r²SCAN predicts that CuGa3As2Se2 (P-4m2) has an atomic volume of 22.3 Å3/atom.
HSEsol predicts that CdZnTe2 (I-42d) has an atomic volume of 30.8 Å3/atom.
r2SCAN+rVV10 gives Mg3In2S6 (R3) an atomic volume of 24.4 Å3/atom.
r2SCAN+rVV10 predicts that monoclinic P4Rh7Sc3 (C2/m) has an atomic volume of 14.5 Å3/atom.
HSE06+D3 gives orthorhombic Cl2I2Ta (Immm) an atomic volume of 28.8 Å3/atom.
PBEsol predicts that orthorhombic In2Rb3Sb2 (Immm) has an atomic volume of 40.3 Å3/atom.
HSEsol predicts that orthorhombic CsErHgSe3 (Cmcm) has an atomic volume of 30.2 Å3/atom.
r2SCAN+U gives triclinic Fe8O9 (P-1) an atomic volume of 10.5 Å3/atom.
r2SCAN+rVV10 gives trigonal Ge3SeTe2 (P-3m1) an atomic volume of 24.6 Å3/atom.
revTPSS predicts that cubic Fe2InTi (Fm-3m) has an atomic volume of 13.4 Å3/atom.
r²SCAN predicts that tetragonal CuGa8Sc2 (P4/mmm) has an atomic volume of 16.7 Å3/atom.
r²SCAN gives trigonal Ba2KNb3O9 (P-3m1) an atomic volume of 13.4 Å3/atom.
HSE06 predicts that rhombohedral CaGeTe2 (R-3m) has an atomic volume of 29.8 Å3/atom.
HSE06 predicts that triclinic In5Sb3SnTe (P1) has an atomic volume of 35.6 Å3/atom.
r²SCAN gives rhombohedral Ho2Ir3Nd2 (R-3m) an atomic volume of 23.2 Å3/atom.
r2SCAN+rVV10 gives hexagonal Ba4Bi3Sn9 (P6_3/mmc) an atomic volume of 32.2 Å3/atom.
optB86b-vdW gives monoclinic N2OS3 (Cc) an atomic volume of 18.3 Å3/atom.
r2SCAN+rVV10 gives Ti2Si2O7 (C2/m) an atomic volume of 11.0 Å3/atom.
r²SCAN predicts that tetragonal B2Ir5Sc2V (P4/mbm) has an atomic volume of 13.4 Å3/atom. Experiment gives B2Ir5Sc2V (P4/mbm) a volume of 13.45 Å³/atom (diffraction).
r²SCAN predicts that trigonal CaO6Ru2 (P-31m) has an atomic volume of 12.7 Å3/atom.
r²SCAN gives trigonal P2PrZn2 (P-3m1) an atomic volume of 19.7 Å3/atom.
r2SCAN+rVV10 predicts that monoclinic Na2NpSe3 (C2/m) has an atomic volume of 25.6 Å3/atom.
HSEsol predicts that zinc-blende AlSb has an atomic volume of 28.8 Å3/atom. Experiment gives it a volume of 28.86 Å³/atom (diffraction).
HSE06 gives tetragonal Ag2GaInSe4 (I-4) an atomic volume of 26.6 Å3/atom.